Ge3Sc6Sb6As2Te19 (Cm, monoclinic), dopants close together
functional: LDA
calculated electronic gap between occupied and empty levels: 0.000 eV

WIrO4 (Cmmm, orthorhombic), (100) face, 9.9 Å thick film
functional: PBE
average nearest-neighbour interatomic distance: 1.952 Å
distance between the top and bottom atomic planes of the slab: 9.371 Å
minimum atomic pair distance r_min: 1.819 Å

monoclinic ZrO2
functional: TPSS
calculated energy gap: 3.73 eV
expt.: band gap = 5.5 eV

rock-salt ScAs (Fm-3m, cubic), Sc_As^× center, 32-atom supercell
functional: PBEsol
mean outward NN displacement Δr around the defect: 0.175 Å
largest host-atom relaxation distance: 0.843 Å

ZrNbCN (P4/mmm), neutral O interstitial, 32-atom cell
functional: PBEsol
density of electronic states g(E) within roughly 0.4 eV on either side of the Fermi level: 0.346 states/eV per atom

NbW3S4Se4 (P3m1, trigonal), V_W^× center (site 3 of 3), 36 atoms per supercell, pure elements as reference
functional: PBE
remark: doubtful: it includes the strain energy of another functional's geometry
energy of formation: 5.03 eV

Bi2Sb2S3Te2Se (Cm, monoclinic)
functional: PBE+D3(BJ)
enthalpy of mixing ΔH_mix from the Cm end members Bi2Sb2S3Te3 and Bi2Sb2S3Se3: -3.866 meV per atom

kawazulite (Bi2Te2Se), sheet, layer number N = 1
functional: r²SCAN+D3(BJ)
average nearest-neighbour interatomic distance: 3.050 Å
height difference Δz between the highest and lowest atoms: 7.241 Å
lattice constant a: 4.290 Å